First-principles data

| Compound | Symmetry | System | Theory | Remark | Electron effective mass m* [mₑ] | experiment |
|---|---|---|---|---|---|---|
| BaFCl | #129 | - | revPBE | - | 0.61 | - |
| cubic LAO | #221 | - | mBJ | doubtful | 8.55 | - |
| 2H-copper gallium oxide | - | - | GGA-PBEsol | - | 0.47 | - |
| Na2Ag2TeSe | #99 | superlattice period 1 + 1 | MS2 | - | 0.09 | - |
| zinc blende gallium phosphide | #216 | - | GGA-PBEsol | - | 0.32 | electron mass 0.25 m_e (n-type, cyclotron mass, B along [100], pulsed-field cyclotron resonance) |
| InGaP2 | Pmc21 | 1 + 1 superlattice | GGA-PBE | - | 0.07 | InGaP2 (alloy, F-43m): electron mass 0.092 m_e (film, optically detected cyclotron resonance) |
| tin(IV) chloride (SnCl4) | #13 | - | r²SCAN+D3(BJ) | doubtful | 0.83 | - |
| Pb2HfZrO6 | #99 | superlattice period 2 + 2 | GGA-PBEsol | - | 0.32 | - |
| GaBP2O8 | #81 | superlattice period 2 + 2 | GGA-PBEsol | - | 0.86 | - |
| cubic BTO | - | - | revPBE | - | 0.59 | BaTiO3 (P4mm): electron mass 6.5 m_e |
| B1 calcium selenide | - | - | PBE+rVV10L | - | 0.39 | - |
| MgFeS2O8 | #38 | superlattice period 2 + 2 | PBEsol+U | - | 7.57 | - |
| LaScNb2O8 | #8 | - | r²SCAN+D3(BJ)-ATM | doubtful | 1.52 | - |
| Sb2SSeI2 | #31 | - | PBE+D3(BJ) | - | 0.33 | - |
| CuTaO3 | #167 | - | GGA-PBE | - | 0.58 | - |
| Mg2Zn2S2SeTe | #6 | superlattice period 1 + 1 | GGA-PBE | - | 0.18 | - |